Simulation summary

Within r2SCAN, copper chromium disulfide (CuCrS<sub>2</sub>) (R3m, #160) is found to have a highest spin magnetic moment among all atomic sites of 2.759 Bohr magnetons. In experiments on CuCrS2 (R3m), the ordered moment is 2.37 μB (for Cr, by neutron diffraction). thorium oxysulfide (ThOS) (P4/nmm, #129) was studied in SevenNet-0 (machine-learned potential), where its V/N equals 18.0 A^3/atom. Experiment gives it a volume of 17.62 Å³/atom (100 K, diffraction). Pt<sub>2</sub>GeSi (Pmc2<sub>1</sub>, #26) was studied in PBEsol, where its lattice parameter along the a axis equals 3.655 Å, its lattice parameter b equals 6.019 Å, its c lattice constant equals 5.656 Å, its ρ equals 13.10 g/cm3, its mean distance to the closest neighbouring atom equals 2.436 Å and its average distance d<sub>avg</sub> from Pt to the 10 nearest atoms equals 2.702 Å. Within PBEsol, AlGa<sub>2</sub>PAs<sub>2</sub> (C2, #5) is found to have an average distance d<sub>avg</sub> from P to the 4 nearest atoms of 2.372 Å. Within r2SCAN, a (010)-oriented surface of IrGe (iridium germanide) (Pnma, #62) (d<sub>slab</sub> = 7.1 Å) is found to have a workfunction of 4.75 eV. Within PET-MAD-S 1.6 (machine-learned potential), neutral Sc on the La site in LaScSb (lanthanum scandium antimonide) (I4/mmm, #139) (pure-element reservoirs, 30-atom supercell) is found to have a defect formation enthalpy ΔH<sub>f</sub> of 0.83 eV. Within PBE, a neutral Al vacancy in GaAlP2 (P3m1) (36-atom cell) is found to have a total spin magnetic moment of the cell of 1.086 Bohr magnetons and a highest spin magnetic moment among all atomic sites of 0.204 Bohr magnetons. A (11-20)-oriented surface of ScNbC<sub>2</sub> (scandium niobium carbide) (R-3m, #166) (d<sub>slab</sub> = 4.8 Å) was studied in PET-OMat-S (machine-learned potential), where its specific surface energy equals 2.97 J/m2. Neutral Nb on the S site in a sheet of niobium disulfide (NbS<sub>2</sub>) (in the sulfur-rich limit, using a cell of 36 atoms) was studied in r2SCAN, where its defect formation enthalpy ΔH<sub>f</sub> equals 6.31 eV. Sb substituting for Mg in PbMgSe<sub>2</sub> (lead magnesium selenide) (R-3m, #166) (1 in every 7 substituted) was studied in PBEsol (remark: doubtful), where its substitutional energy equals 2.83 eV. A neutral O interstitial in Zr2Co21B6 (Fm-3m) (29-atom cell) was studied in PBE, where its largest atomic shift in the host crystal equals 0.190 Å. Within PBEsol, delta-niobium dihydride is found to have a DOS near E<sub>F</sub> (about ±0.4 eV) of 0.355 states/eV per atom. Cd<sub>4</sub>MgSTe<sub>4</sub> (Cm, #8) was studied in LDA, where its m<sub>h</sub>* (harmonic average over directions) equals 0.195 m_e. Within HSE06@PBE, a (101)-oriented surface of lithium magnesium nitride (LiMgN) (P4<sub>2</sub>/mmc, #131) (d<sub>slab</sub> = 11.5 Å) is found to have a calculated E<sub>g</sub>^dir of 2.240 eV. When bulk LiMgN (alloy, Fm-3m) is measured, the band gap is 3.2 eV (photoacoustic spectroscopy). Within PBE+D3, N substituting for O (4-fold site) in SnSiO<sub>4</sub> (P-42<sub>1</sub>m, #113) (N doping level: 12.5%) is found to have a total spin magnetic moment of the cell of 0.999 Bohr magnetons and a highest spin magnetic moment among all atomic sites of 0.256 Bohr magnetons. A neutral S vacancy in Li<sub>8</sub>SeS<sub>3</sub> (Pm-3m, #221) (pure-element reservoirs, 48-atom supercell) was studied in r²SCAN+D3(BJ) (remark: doubtful: it includes the strain energy of another functional's geometry), where its defect formation enthalpy ΔH<sub>f</sub> equals 5.53 eV. A neutral P vacancy (next to 2 Nb and 4 Ta) in TaNbP<sub>2</sub> (tantalum niobium phosphide) (Imm2, #44) (pure-element reservoirs, 36-atom supercell) was studied in PBE (remark: doubtful), where its defect formation enthalpy ΔH<sub>f</sub> equals 4.08 eV. Within PBE, Ga4PAs3 (Cm) is found to have a calculated energy band gap of 0.46 eV. As measured, Ga4PAs3 (alloy, F-43m) has a band gap of 1.72 eV (film, photoluminescence). the (010) Ga<sub>2</sub>In<sub>3</sub>P<sub>3</sub>As<sub>2</sub> surface (Cm, #8) (d<sub>slab</sub> = 6.2 Å) was studied in PBE, where its mean distance to the closest neighbouring atom equals 2.463 Å, its slab thickness d between the centres of the outermost atoms equals 4.840 Å and its shortest interatomic distance equals 2.347 Å. Within PBEsol, a (10-10)-oriented surface of Au-Cu-Sn compound AuCu<sub>3</sub>Sn<sub>4</sub> (P-3m1, #164) (d<sub>slab</sub> = 10.8 Å) is found to have a mean distance to the closest neighbouring atom of 2.577 Å, a slab thickness d between the centres of the outermost atoms of 9.328 Å and a shortest interatomic distance of 2.461 Å. Within vdW-DF2, the (110) pyrite-type iridium oxide surface (d<sub>slab</sub> = 8.6 Å) is found to have a DOS near E<sub>F</sub> (about ±0.2 eV) of 0.674 states/eV per atom. Within PBE, a (001)-oriented film of tungsten disilicide (WSi<sub>2</sub>) (thickness ~12 Å, Ge replacing the outermost Si atoms) is found to have a workfunction of 4.44 eV. Within r2SCAN, AlBAs<sub>2</sub> (R3m, #160) is found to have a calculated energy band gap of 0.71 eV. A (100)-oriented surface of Ti-W compound TiW (Cmmm, #65) (d<sub>slab</sub> = 11.0 Å) was studied in r2SCAN (remark: doubtful: it includes the strain energy of another functional's geometry), where its specific surface energy equals 2.81 J/m2.